elpasolite Cs2NaBiF6 (Fm-3m)
functional: DFT (PBE)
a-axis length: 9.339 Å
density: 4.988 g/cm3
average nearest-neighbor distance: 2.502 Å
measured: a = 9.19 Å (diffraction)

tetragonal Mn6NaZnN2 (P4/mmm)
functional: SevenNet-0 (machine-learned potential)
formation energy per atom: -0.07 eV/atom